Na3SbO4 (P2/c): theory against experiment

Volume. Measurements give 12.21 Å³/atom (diffraction). Calculations give 12.23 Å³/atom with the RPA on the volume (on PBEsol's orbitals), 12.21 Å³/atom with HSE, 12.12 Å³/atom with r²SCAN, 12.75 Å³/atom with GGA-PBE, 12.29 Å³/atom with GGA-PBEsol, 12.23 Å³/atom with MACE-MPA-0+D3(BJ) (machine-learned potential), 12.01 Å³/atom with r²SCANh and 11.96 Å³/atom with r²SCAN+rVV10.